When In₂CuPS₂ in I4̄m2 is calculated with PET-MAD-S 1.6 (machine-learned potential), the average volume per atom is 22.6 Å³ per atom.
When tin-site titanium in PtSnHfSe₆ in P3m1 (1-in-4 replacement) is calculated with PBE+D3(BJ) (remark: doubtful), the net magnetic moment of the simulation cell (spin only) is 0.109 μ_B and the maximum atom-resolved spin moment is 0.027 μ_B.
We ran PBE on the TiWC₂ (101̄0) surface in R3̄m (d_slab = 5.3 Å) and found that its calculated energy band gap is 0.00 eV.
We ran PBEsol on the (0001) surface of InGaO3 in R-3 (18.8 Å film) and found that its valence band maximum below the vacuum level is 6.25 eV.
We ran PBEsol on W substituting for Hf in HfZr3CN3 in Pmmm (1 in 4) and found that its electronic density of states near the Fermi level (within about 0.4 eV) is 0.282 states/eV per atom.
When an isolated sheet of SnTiSe₄ in P2/m (1L) is calculated with vdW-DF2, the E_vac − E_F is 6.08 eV.
When a neutral molybdenum-on-silicon antisite in beta-MoSi₂ (supercell size: 27 atoms) is calculated with SCAN, the calculated HOMO-LUMO gap is 0.000 eV.
When InAlSc₂Si₄O₁₄ in C2 is calculated with RPBE (remark: doubtful: it includes the strain energy of another functional's geometry), the formation energy is -2.65 eV/atom.
We ran PBE+D3(BJ) on selenium-site chlorine (next to 3 Sc) in NbScS₂Se₂ in P3m1 (Cl doping level: 25%) (remark: doubtful) and found that its electronic density of states near the Fermi level (within about 0.4 eV) is 0.531 states/eV per atom.
We ran r2SCAN+D3(BJ)-ATM on the (010) surface of Al2GeSiO7 in Cm (3.9 Å film) (remark: doubtful: the cell's symmetry or starting geometry may have kept it from a lower structure) and found that its valence band maximum below the vacuum level is 5.96 eV.
We ran PBE on the (110) surface of AlTaO4 in C2/m (7.2 Å film) and found that its conduction band minimum below the vacuum level is 3.21 eV.
When NiPt₂Te₃ in C2/m is calculated with PBEsol (remark: doubtful), the formation energy is -0.21 eV/atom.
We ran PBEsol on GeC2O6 in C222 and found that its electron effective mass is 0.79 m_e.
We ran PBEsol on CdSr₂Si₂O₇ in P4̄2₁m and found that its hole effective mass (harmonic mean over directions) is 2.583 m_e.
When silicon-site gallium (site 1 of 3) in Ge₄Si₃C in R3m (1-in-12 replacement) is calculated with PBEsol, the energy of substitution is -0.79 eV.
We ran r2SCAN+rVV10 on carbon-site chlorine in ZrHfC₂ in R3̄m (1-in-32 replacement) (remark: doubtful) and found that its energy of substitution is 0.28 eV.
When oxygen-site nitrogen (next to 1 W) in tetragonal WO₃ in P4/ncc (N doping level: 4.17%) is calculated with PBE, the net magnetic moment of the simulation cell (spin only) is 1 μ_B.
We ran GLLB-SC on ZrTiSn2S8 in P2 and found that its hole effective mass (harmonic mean over directions) is 0.643 m_e.
When the (111) surface of Co in Fm-3m (16.1 Å film) is calculated with WC, the electronic density of states at the Fermi level N(E_F) is 0.941 states/eV per atom, the spin polarization around the Fermi energy is -65.91 % and the maximum atom-resolved spin moment is 1.751 μ_B.
When a (010)-oriented surface of arsenopyrite (FeAsS) (d_slab = 8.4 Å) is calculated with LDA (remark: doubtful: it includes the strain energy of another functional's geometry), the surface formation energy is 1.71 J m⁻².
When Al₂O₃ in R3m is calculated with HSE06, the calculated E_g (direct) is 6.102 eV. Measurements on Al2O3 (α, R-3c) find a band gap of 8.7 eV (single crystal).
When Mg6O4SeS in P-3m1 is calculated with LDA, the electronic density of states near the Fermi level (within about 0.4 eV) is 0.052 states/eV per atom.
We ran PBE on tetragonal TiSrO₃ in I4/mcm and found that its electron effective mass is 0.58 m_e. Experimentally, it has an electron mass of 1.5 m_e (single crystal, quantum oscillations).
We ran r²SCAN on phosphorus at a substitutional site in Si (P doping level: 6.25%) and found that its lattice parameter a is 5.419 angstrom, its doped-site bond distance d_avg, averaged over the 4 nearest neighbours is 2.362 angstrom and its change in average atomic volume is -1.392 %.
We ran PET-OMat-S (machine-learned potential) on a neutral N vacancy (site 3 of 5) in Ga4Al2N5P in P3m1 (36-atom cell, from the pure elements) and found that its ΔE_f is 3.20 eV.
We ran MACE-MPA-0 (machine-learned potential) on the β-Si₃N₄ (0001) surface (d_slab = 4.4 Å) and found that its surface formation energy is 2.65 J m⁻². In experiments on Si3N4 (phase not stated), the mean surface energy is 1.8 J/m² (clean powder).
We ran PBEsol on the (110) surface of η-AuSn4 in Ccce (11.6 Å film) and found that its E_vac − E_F is 4.19 eV.
When Hg₄CdSe₅ in I4̄m2 is calculated with PET-MAD-S 1.6 (machine-learned potential), the formation energy is -0.36 eV/atom.
When the Ga₂NP (112̄0) surface in P3m1 (d_slab = 3.6 Å) is calculated with PBE, the valence band maximum below the vacuum level is 5.44 eV.
When the (101) surface of φ-AgIn2 in I4/mcm (8.9 Å film) is calculated with r²SCAN (remark: doubtful: it includes the strain energy of another functional's geometry), the surface formation energy is 0.52 J m⁻².
When an isolated sheet of CdPTe₃ in R3̄ (1L) is calculated with HSE06@PBE, the calculated E_g (direct) is 1.410 eV.
When the NbTiHfN₃ (110) surface in I4mm (d_slab = 6.6 Å) is calculated with RPBE, the E_vac − E_F is 2.21 eV.